Simulation summary

Ba2Ag5AmS6 in C2/m by r²SCAN -> volume 23.6 Å³/atom
C12H12Br2CdN2 in C2/c by r²SCAN+rVV10 -> volume 11.3 Å³/atom
orthorhombic Ti3Ge in #59 by r²SCAN -> volume 16.0 Å³/atom
monoclinic SnPt6Ni2 in #12 by r²SCAN -> volume 14.9 Å³/atom
monoclinic TiIn2Cl5 in #8 by r²SCAN+U+rVV10 -> volume 30.8 Å³/atom
rhombohedral Cd2LiIO6 in #148 by r²SCAN -> volume 11.6 Å³/atom
Ca2Ag3In2 in C2/m by r²SCAN -> volume 24.1 Å³/atom
monoclinic Mn2K3S4 in #15 by r²SCAN+rVV10 -> volume 25.4 Å³/atom
tetragonal SnPd4Y2Ge3 in #115 by r²SCAN -> volume 19.0 Å³/atom
triclinic C20H24N6NiO4 in #2 by r²SCAN+rVV10 -> volume 8.9 Å³/atom
Ca2Au6Sn in P-3m1 by r²SCAN -> volume 21.6 Å³/atom
cubic Al7Sr8 in #198 by r²SCAN -> volume 34.6 Å³/atom
tetragonal Ru2SrSi2 in #139 by r²SCAN -> volume 18.4 Å³/atom
orthorhombic CuIr4B3 in #47 by r²SCAN -> volume 11.3 Å³/atom
monoclinic Hg2C2S3I4 in #14 by r²SCAN+rVV10 -> volume 29.4 Å³/atom; vs measured: volume 29.33 Å³/atom (173 K, diffraction)
Ba2LaCu2NbO8 in I4/mcm by r²SCAN+U -> volume 13.6 Å³/atom
tetragonal ZnIr9Zr2 in #123 by r²SCAN -> volume 15.0 Å³/atom
orthorhombic Ir4FeY2B4 in #69 by r²SCAN -> volume 13.2 Å³/atom
monoclinic potassium pentafluoroantimonate(III) in #14 by r²SCAN -> volume 17.2 Å³/atom; vs measured: volume 17.11 Å³/atom (diffraction)
orthorhombic Sn2Ir2Sr3 in #57 by r²SCAN -> volume 27.0 Å³/atom
triclinic S2ICl in #2 by r²SCAN+rVV10 -> volume 31.1 Å³/atom
La2CoCu in P21/m by r²SCAN -> volume 23.7 Å³/atom
triclinic Fr2Np3O14Te2 in #2 by r²SCAN -> volume 20.1 Å³/atom
tetragonal SnHgTl2S4 in #121 by r²SCAN+rVV10 -> volume 25.5 Å³/atom
orthorhombic PtNdGe2 in #71 by r²SCAN -> volume 20.2 Å³/atom
monoclinic AlMn3Mg2S8 in #12 by r²SCAN -> volume 19.2 Å³/atom
orthorhombic UHgSr2S5 in #36 by r²SCAN+rVV10 -> volume 24.6 Å³/atom
CeMoF6 in P312 by r²SCAN+U -> volume 16.6 Å³/atom
orthorhombic Cd5AuLi6 in #71 by r²SCAN -> volume 17.2 Å³/atom
orthorhombic Y4SrRaO8 in #26 by r²SCAN -> volume 15.4 Å³/atom
orthorhombic AlZn4Cu in #69 by r²SCAN -> volume 15.0 Å³/atom
orthorhombic YCe2N3 in #71 by r²SCAN -> volume 15.8 Å³/atom